DFT results

Crystal	Space group	Functional	Cell volume per atom [Å³/atom]	experiment
Al7BN8	Cm	HSE06 hybrid DFT	9.8	-
monoclinic ordered Hf0.5Zr0.5O2	Pc	HSE06 hybrid DFT	11.2	-
monoclinic TiO	-	r2SCAN meta-GGA	10.7	volume 10.80 Å³/atom (diffraction)
rhombohedral LiHoS2	R-3m	r2SCAN+rVV10	19.8	-
cubic Pb3Re3O11	Pn-3	r2SCAN meta-GGA	13.0	-
orthorhombic ordered HgAs1.5P0.5	P2_12_12_1	r2SCAN meta-GGA	26.2	-
monoclinic V2W2O11	C2/m	r2SCAN+U	13.2	-
hexagonal KMo3Se3	P6_3/m	r2SCAN meta-GGA	23.5	-
FeBe2Al4	Cmmm	r2SCAN meta-GGA	12.8	-
BeCrB3O7	R3m	r2SCAN+U	8.2	-
orthorhombic Ru2CuAl3	Cmmm	r2SCAN meta-GGA	13.1	-
RuS2	Pbca	r2SCAN meta-GGA	15.1	RuS2 (Pa-3): volume 14.72 Å³/atom (diffraction)
Pt2GaSn	P63/mmc	r2SCAN meta-GGA	17.6	-
triclinic CaIr4Sn2Sb10	P1	r2SCAN+rVV10	23.9	-
triclinic LaMgZnNbN4	P1	r2SCAN meta-GGA	14.2	-
CuBe2	Fd-3m	r2SCAN meta-GGA	8.8	-
monoclinic Ba2Sn	C2/m	HSE06 hybrid DFT	42.5	-
rhombohedral La6IrO12	R-3	r2SCAN meta-GGA	16.0	-
tetragonal CuBe2GaTe4	I-4	r2SCAN+rVV10	24.6	-
tetragonal LaIrC2	P4_1	r2SCAN+rVV10	15.1	-
cubic Cu3Sn2Si3P6	I-43m	r2SCAN meta-GGA	18.0	-
hexagonal LuB3O6	P6_3/mmc	HSE06 hybrid DFT	15.2	-
triclinic LiBe5(NO2)F12	P1	r2SCAN+rVV10	14.2	-
Fe3Ag3Zn2	P4/mmm	r2SCAN meta-GGA	14.3	-